DFT results

Al$_{4}$Te$_{2}$SeS (Pm) was studied in DFT-PBE, where its cell volume per atom equals 29.2 Å^3/atom.
Within DFT-PBE, Hf2TiMoN4 (R3m) (+0.75% biaxial strain in the (11-20) plane) is found to have a cell volume per atom of 10.9 Å^3/atom.
moissanite-6H (silicon carbide) was studied in Tersoff (force field), where its cell volume per atom equals 9.8 Å^3/atom. Experiment gives it a volume of 10.36 Å³/atom (6-layer polytype, diffraction).
Within DFT-PBEsol, Li4Cl3Br (C2/m) (-1.2% biaxial strain in the (010) plane) is found to have a cell volume per atom of 16.8 Å^3/atom.
Within DFT-PBE, Zn8S7Se (Pm) (+1.5% uniaxial strain along [010]) is found to have a cell volume per atom of 20.7 Å^3/atom.
Within DFT-PBE, Pd$_{3}$PtSiGe$_{3}$ (Pm) (-1% biaxial strain in the (001) plane) is found to have a cell volume per atom of 16.1 Å^3/atom.
Within DFT-PBEsol, W$_{3}$Ta$_{3}$N$_{4}$ (P4mm) (+0.5% uniaxial strain along [110]) is found to have a cell volume per atom of 11.5 Å^3/atom.
Within SevenNet-l3i5 (machine-learned potential), SnHfSi$_{2}$O$_{8}$ (P2) is found to have a cell volume per atom of 11.3 Å^3/atom.
ordered In$_{0.5}$Al$_{0.5}$P (R3m) (+1.2% uniaxial strain along [11-20]) was studied in r2SCAN+rVV10, where its cell volume per atom equals 23.0 Å^3/atom.
ZnPdMg$_{2}$ (P4/mmm) (-0.5% uniaxial strain along [001]) was studied in DFT-PBE, where its cell volume per atom equals 17.0 Å^3/atom.
face-centered cubic copper was studied in DFT-PBE, where its cell volume per atom equals 12.0 Å^3/atom. Measurements on it find a volume of 11.58 Å³/atom (diffraction).
LuYO$_{3}$ (P3m1) (P3m1 order with 33% unlike pairs) was studied in DFT-PBE, where its cell volume per atom equals 13.4 Å^3/atom.
TiZrHf$_{2}$O$_{8}$ (P2) (+0.8% uniaxial strain along [001]) was studied in SevenNet-l3i5 (machine-learned potential), where its cell volume per atom equals 13.7 Å^3/atom.
iron (Fe) (Fm$\bar{3}$m) was studied in DFT-PBE (remark: doubtful), where its cell volume per atom equals 10.3 Å^3/atom. Measurements on it find a volume of 11.58 Å³/atom (diffraction).
AlGa$_{2}$As$_{3}$ (P3m1) (-0.8% biaxial strain in the (10-10) plane) was studied in DFT-PBE, where its cell volume per atom equals 23.6 Å^3/atom.
ZnMg$_{2}$O$_{3}$ (P$\bar{3}$m1) (-3% uniaxial strain along [0001]) was studied in DFT-PBEsol, where its cell volume per atom equals 9.3 Å^3/atom.
NiLiOS (R3m) (at 16 GPa) was studied in DFT-PBE, where its cell volume per atom equals 10.0 Å^3/atom.
CaCuF4 (I4/mcm) was studied in DFT-PBEsol, where its cell volume per atom equals 12.4 Å^3/atom. Measurements on it find a volume of 12.43 Å³/atom (diffraction).
Within DFT-PBEsol, spinel V$_{3}$O$_{4}$ is found to have a cell volume per atom of 10.2 Å^3/atom.
ordered Cd$_{0.5}$Zn$_{0.5}$O (Cm) was studied in DFT-r2SCAN, where its cell volume per atom equals 14.0 Å^3/atom.
Within DFT-PBE, macedonite (lead titanate) (remark: doubtful: it relaxed to a cell whose proportions differ from the given one's by over 8%) is found to have a cell volume per atom of 14.1 Å^3/atom. Measurements on PbTiO3 (P4mm) find a volume of 12.63 Å³/atom (diffraction).
AlGaSc$_{2}$O$_{6}$ (P$\bar{6}$m2) (+0.8% uniaxial strain along [0001]) was studied in SevenNet-l3i5 (machine-learned potential), where its cell volume per atom equals 11.0 Å^3/atom.
Within PET-OMat-S (machine-learned potential), cubic SrF2 (Fm-3m) (-2% biaxial strain in the (110) plane) is found to have a cell volume per atom of 16.4 Å^3/atom. When unstrained SrF2 (Fm-3m) is measured, the volume is 16.26 Å³/atom (diffraction).
Within DFT-r2SCAN, NiTi$_{2}$HfSi$_{4}$ (Pm) is found to have a cell volume per atom of 15.2 Å^3/atom.